Task: estimate the B3PW91 result for KNa₂ZnH₅ (No. 71) (under biaxial strain of -0.5% in the (001) plane).
Answer: calculated smallest direct gap 3.389 eV

Q: What does PBEsol give for K₂GaScO₄ (No. 10)?
A: The static dielectric constant is 16.

When Cd (P63/mmc) at ambient pressure is measured, the volume is 21.59 Å³/atom (diffraction).
Q: What does r2SCAN give for hcp cadmium metal (at a pressure of 3 GPa)?
A: The volume is 21 Å³/atom.

Task: estimate the rev-vdW-DF2 result for WPd2 (Immm) (remark: doubtful: it includes the strain energy of another functional's geometry).
Answer: formation energy -0.1 eV/atom